1. Ca2RhNi2 [No. 71]: PET-OMat-S (machine-learned potential) volume per atom 18.7 Å³ per atom
2. ordered Si0.5Ge0.5 [No. 187]: Tersoff (force field) volume per atom 21.3 Å³ per atom
3. ScIn3Ga2N6 [No. 156]: r²SCAN formation energy from the elements -0.51 eV atom⁻¹
4. CaZnPtGe2 [No. 119]: HSE06 theoretical band gap 0.00 eV
5. perovskite yttrium orthoscandate: DSH theoretical minimum direct band gap 7.843 eV
6. InGa2BAs4 [No. 160], -2.4% biaxial strain in (0001), no Poisson relaxation: r²SCAN mean NN distance 2.308 Å, min. In–1NN distance 2.511 Å, d_max from In to its first coordination shell 2.582 Å
7. FeSeS [No. 31], under +1.5% shear between [010] and [001]: RS-DDH theoretical minimum direct band gap 1.677 eV
8. PbCl4 [I-42m]: HSE06+D3 theoretical band gap 3.50 eV
9. V2MoRh [No. 225]: r²SCAN bulk resistivity at room temperature 53.2 micro-ohm cm
10. moganite (silicon(IV) oxide): non-SCC DFTB (tight binding) volume per atom 12.5 Å³ per atom; vs expt.: volume 12.67 Å³/atom (298 K, diffraction)
11. Mg2HgZnS4 [No. 156]: r²SCAN formation energy from the elements -1.12 eV atom⁻¹
12. Ga3Al2N2P3 [No. 160]: HSE12s volume per atom 16.4 Å³ per atom